[r2SCAN+rVV10] Hf0.25Zr0.75O2 (polar orthorhombic Pca2₁) doped with Gd on 12.5% of the cation sublattice and charge-balanced by vacancies on 3.12% of O sites, stress-free, one Zr21Hf7Gd4O62 SQS, monodomain, 1 = long axis, 3 = polarization direction with fluorite as the nonpolar reference (remark: not checked against measurements; the polar phase is strongly distorted; a more distorted form of the stress-free polar phase is lower; linear only in small strains): C44 = 54 GPa, C55 = 54 GPa, C66 = 65 GPa
[rev-vdW-DF2] 5-atom silver nucleus on α-cristobalite SiO2(101) bearing 4.9 single (non-geminal) silanols per nm², lowest-energy geometry found, no chemical reaction with the support (remark: the same calculation in r2SCAN+rVV10 missed its lab check; may include a change of the surface itself): energy required to detach a single atom from the cluster onto the bare surface as an isolated adatom = 1.41 eV
[r2SCAN+rVV10] Si(OEt)4 adsorbed on amorphous HfO2 with 6.7 OH per nm², molecular adsorbate, areal density 0.84 nm⁻² (remark: one small patch, and a learned potential made the glass; a bond of the surface opens): E_def,surf = 0.74 eV, distortion energy of the adsorbate, E_dist,ads = 1.83 eV, ΔE_int of the deformed adsorbate and slab = -4.43 eV, non-local dispersion part of the adsorption energy = -0.94 eV
[rev-vdW-DF2] Pt_Si in PtSi(011) (Si termination, depth 1.9 Å), b < a < c setting: signed vertical distance of Pt above the clean slab's top atoms = -2.01 Å, Δr(Pt) relative to the lattice site = 0.30 Å, nearest-neighbor Pt–Si distance = 2.36 Å, distance d(Pt–Pt) to the nearest Pt = 2.65 Å, q_Bader(Pt) = -0.66 e, maximum atomic displacement d_max in the host = 0.52 Å
[RPBE ΔSCF on r2SCAN+rVV10 geometries] bare RuAl (110) substrate, Al atom (bonded to 3 N, and to 2 Ru and Al of the surface) of intact adsorbed Al(NMe2)3, adsorbed at a surface density of 1.00 × 10¹⁴ per cm² (remark: not checked against measurements): core-level Al 2p3/2 binding-energy shift (relative to Al bonded to 3 N in gaseous Al(NMe2)3, after adding the adsorbate-free surface's work function) = -0.68 eV
[rev-vdW-DF2] parallel bilayer of HfS2 on GaS in AbbA AbC stacking, stacking order: bottom → top, anions: uppercase, in-plane lattices: strained to match (remark: not checked against measurements; sensitive to the choice of valence shells): relative energy (AbbA BcA stacking taken as zero) = 66.17 meV per unit cell, spacing of the atomic planes bounding the van der Waals gap = 3.599 Å
[RPBE//rev-vdW-DF2] step from cyclo[C(CH2CH3)CHCH(O)CHCHCH]* and O* (initial state) to cyclo[C(CHCH3)CHCH(O)CHCHCH]* and OH* (final state) on the Mo(111) facet (remark: not checked against measurements): reaction energy with each species adsorbed separately = 0.16 eV
[PBE0-D3(BJ)] gas-phase reaction NbF2 → NbF + F: R(Nb-F_LG) in the reactant, LG = leaving group = 1.872 Å, Wiberg-Mayer bond order to the leaving group (total) = 0.84, relaxed force constant of the bond that breaks = 402 N/m, Σq_Bader over the atoms of the leaving ligand, reactant state = -0.71 e, vertical bond dissociation energy, electronic energy only = 630 kJ mol⁻¹
[r2SCAN with spin–orbit coupling] HfNi2Si2 (space group I4/mmm) (remark: not checked against measurements): aa component of the squared intraband plasma frequency, (ħω_p,aa)² = 22.6 eV², square of the intraband plasma energy along the c axis = 44.2 eV²
[r²SCAN] low-density amorphous InGaZnO4 (5.24 g/cm³), In atom (bonded to 4 O at 2.05 to 2.10 Å), defect-free, melt-quenched sample 5 (remark: such values missed their lab check, which had only other elements; a learned potential made the glass): ¹¹⁵In quadrupole coupling C_Q (eQV_zz/h) = 303 MHz, EFG asymmetry parameter η = 0.52
[PBE0-D3(BJ)//ωB97X-D3(BJ)] gas-phase dissociative electron attachment e⁻ + AsH(NHMe)2 → AsH(NHMe)⁻ + NHMe (remark: not checked against measurements): thermochemical threshold at 0 K = 1.70 eV
[rev-vdW-DF2] CH3C(CH)OH adsorbate on Ir(211): total net Bader charge summed over the adsorbate atoms = -0.04 e, adsorption-induced work function shift Δφ for a surface area of 1.09 nm² per adsorbate = -0.61 eV, highest harmonic vibrational frequency of the adsorbate = 3252 cm⁻¹
[HSE06 on r2SCAN geometries] excess Mo atom in non-crystalline Si2N2O, total charge +2, E_F halfway between the band edges, sample mean over cells with the metal at each cell's lowest-energy site (remark: not checked against measurements; a learned potential made the glass; the guest binds to a flaw of the glass in some cells): solution energy with a gas-phase Mo atom as reference = -1.42 eV
[r2SCAN with spin–orbit coupling] Sc2MgGa2 (space group P4/mbm), r2SCAN structure: (ρ₀λ)_a, constant mean free path = 22.5 ×10⁻¹⁶ Ω m², ρλ along the c axis at constant λ = 11.1 ×10⁻¹⁶ Ω m², constant-mean-free-path ρλ (harmonic mean over the three principal axes) = 16.8 ×10⁻¹⁶ Ω m²
[transition-state theory on r2SCAN+rVV10] clean (110) surface of NiAl, HfCl4 adsorbed, surface cell area 0.92 nm² (remark: not checked against measurements): Arrhenius E_a for molecular desorption at 250 °C = 1.45 eV, log10 A (s⁻¹), molecular desorption, 250 °C = 16.8, log10 of the rate coefficient for molecular desorption in s⁻¹ at 150 °C = -0.5, log10 of the rate coefficient for molecular desorption in s⁻¹ at 250 °C = 2.9, log10 of the rate coefficient for molecular desorption in s⁻¹ at 350 °C = 5.1, log10 of the rate coefficient for molecular desorption in s⁻¹ at 450 °C = 6.7
[rev-vdW-DF2 on r2SCAN+rVV10 geometries] fluorosilicate glass (SiOF) with 7% F (modelled as Si36F8O68), reaction Si-F + H2 → Si-H + HF of one molecule with one Si-F bond, at one 1.58 Å bond picked as typical, with the attacked Si bonded to F at 1.58, O at 1.61, O at 1.61 and O at 1.61 Å, and the leaving F to 1 Si (remark: the same calculation in r2SCAN+rVV10 missed its lab check on reaction energies; the glass is a bond-switching model): energy of reaction (referenced to the free gas and pristine glass, with the byproduct desorbed to the gas phase, negative when favorable) = 1.31 eV
[ωB97M-V//ωB97X-D3(BJ)] gaseous CH3CNCH(CH3)2 (remark: not checked against measurements): adiabatic ionization energy = 5.36 eV
[r2SCAN+rVV10] TiN(111), with a full layer of NH in the places of the next N, etch step *Ti + *NH2 + HF(g) → *Ti-F + NH3(g) (HF turning NH2 into NH3; once the site has reacted with 1 HF), 0.93 nm² cell: product-state length of the new Ti-F bond = 1.84 Å
[r²SCAN] Nb: unit-cell edge length a = 3.303 Å [measured: a = 3.299 Å (bcc)]
[HSE06 on r2SCAN+rVV10 geometries] (In, Sb) co-doped rutile TiO2 with 4 In and 4 Sb on Ti sites in 8 formula units, most stable configuration found, cell and ions fully relaxed, P-421m symmetry (remark: not checked against measurements): theoretical energy band gap = 2.6 eV
[LAK on r2SCAN geometries] amorphous indium gallium zinc oxide with an atomic ratio of In:Ga:Zn = 2:2:1, O atom (bonded to 1 In and 2 Zn at 1.91 to 2.11 Å), defect-free, melt-quenched sample 3 (remark: such values missed their lab check; a learned potential made the glass): ¹⁷O QCC (C_Q) = 4.42 MHz
[r2SCAN-D4/SMD//B3LYP-D4] aqueous-phase Si–O bond scission in the SiO2 cluster model Si(OSiH3)3-OH by HF in the presence of HCl, 3 extra explicit H2O, [preassociated etchant] = 1 M, associative alternative to the lowest-energy path found (remark: this method missed its lab check): activation free energy at 25 °C (largest rise from the reactants or any earlier minimum) = 64.4 kJ mol⁻¹
[RPBE//r2SCAN+rVV10] bare (0001) surface of β-Si3N4, etch step *NH2 + *NH → *N + NH3(g) (NH3 forming from NH2 and a neighbouring NH; once the site has reacted with 3 HF), 1.50 nm² supercell (remark: not checked against measurements; the initial surface may have a lower form; the surface is metastable, as it has a lower form): overall reaction energy to the desorbed products = 1.09 eV, surface reaction energy before product desorption = -0.25 eV
[r2SCAN with HSE06 band edges] alpha-Ga2O3, W in an interstitial position (remark: a lower state may be missing; an unsure finite-size correction; such peaks were too low in GaN): vertical emission energy for radiative hole capture by the +4 state = 1.14 eV
[HSE] sapphire (Al2O3), C atom occupying an O lattice site, charge +1, spin 1/2, about C1 symmetry, nucleus: Al with 5 O at 1.85 to 2.00 Å and 1 C at 2.06 Å, 2.06 Å from the atom with the most spin (remark: this charge is never the stable one; the isotropic part lacks core polarization): smallest-magnitude principal value of the ²⁷Al hyperfine tensor = 39.7 MHz, principal ²⁷Al hyperfine coupling of second-largest magnitude = 40.2 MHz, aluminum-27 A-tensor principal value with the largest magnitude = 62.5 MHz
[RPBE] diffusion of the Ni vacancy along the (110) twin boundary in MnP-type NiSi (remark: not checked against measurements): E_segr vs the same defect in bulk NiSi (<0 = bound) = -0.40 eV
[ωB97X-D3(BJ)] gaseous IrMe(CO)4, name: tetracarbonyl(methyl)iridium: shortest centre–ligand Ir–C bond distance = 1.947 Å, longest Ir(center)–C(ligand) distance = 2.165 Å, smallest C–Ir–C valence angle = 84 deg, largest ∠C–Ir–C = 180 deg
[r2SCAN+rVV10] Gd-substituted wurtzite GaN (16.7% cation-site substitution), (0001) growth plane, 0% biaxial strain, one quasi-random Ga40Gd8N48 simulation cell, free of domain walls (remark: not checked against measurements): e33 = 1.20 C/m2, e31 = -0.56 C/m2, e15 = -0.36 C/m2, clamped-film piezoelectric coefficient e31,f = -1.03 C/m2
[r2SCAN+rVV10//rev-vdW-DF2] CdCl2-type NiCl2 (remark: open d shells are described poorly without a U; only collinear orders in a small cell were searched): net magnetic moment per f.u. = 0.00 μB, max. atomic moment = 1.59 μB [measured: ordered moment 2.11 μB (for Ni)]
[ωB97M-V without VV10//ωB97X-D3(BJ)] gaseous Ge(OH)3, name: trihydroxogermanium: dipole moment = 1.35 D
[HSE06//r2SCAN+rVV10] Si0.5Ge0.5(100)(2×1) with one H per dimer atom, after H-to-F exchange of 6.5 H/nm², 1.23 nm² supercell (remark: a rebuilt layer, which a real surface needn't reach; one random arrangement of the alloy; r2SCAN+rVV10 missed its lab check on level shifts): valence band maximum of the slab relative to vacuum = -6.14 eV, vacuum-aligned CBM energy of the slab = -5.31 eV
[r2SCAN-D4//ωB97X-D3(BJ)] dissociative (e,2e) ionization of gas-phase BCl2(AsH3) to AsH3⁺ and neutral BCl2 (remark: not checked against measurements): thermochemical threshold at 0 K = 10.18 eV